Computed values

DFT (PBEsol) predicts that InGa6P2Sb5 (R3m) has a formation energy per atom of -0.11 eV per atom.
DFT (r2SCAN) predicts that KCr4Ni3O12 (Im-3) has a magnetic moment of 0.65 μ_B/atom.
rev-vdW-DF2 predicts that Cr4SeTe3 (P4mm) (remark: not the ground state; doubtful: it includes the strain energy of another functional's geometry) has a formation energy per atom of -0.02 eV per atom.
vdW-DF-cx gives PbSnO3 (P4mm) an atomic volume of 14.2 Å^3/atom. Experiment gives PbSnO3 (Fd-3m) a volume of 15.39 Å³/atom (diffraction).
DFT (PBEsol) gives CoNiO2 (P2/m) (+2.4% biaxial strain in the (001) plane) (remark: doubtful: differences from other cells or methods may come from unequal k-meshes, smearings or other settings) a maximum spin magnetic moment on a single atom of 2.298 μ_B.
DFT (PBE) gives SnGeSeS3 (P1) (remark: doubtful) a harmonic mean of the directional hole effective masses of 1.034 m_0.
DFT (PBEsol) gives HfVS4 (Cmmm) a magnetic moment of 0.16 μ_B/atom.
DFT (PBE) gives Zr3NiSi4 (Pm) (on the lattice of Zr3TiSi4) an average DOS within approximately ±0.2 eV of the Fermi level of 0.562 states/eV per atom.
DFT (r2SCAN) predicts that Na4SnO3 (Cc) (-0.8% biaxial strain in the (100) plane) has a calculated E_g^dir of 2.295 eV.
AM05 gives Mg2AsBr (R-3m) (at 10 GPa) a calculated bandgap energy of 0.00 eV.
DFT (PBE) gives BiGaS3 (R3c) (at 0.5 GPa) a calculated bandgap energy of 0.92 eV.
PET-OMat-S (machine-learned potential) gives SnHf3C2Ge2 (P3m1) a formation energy per atom of -0.06 eV per atom.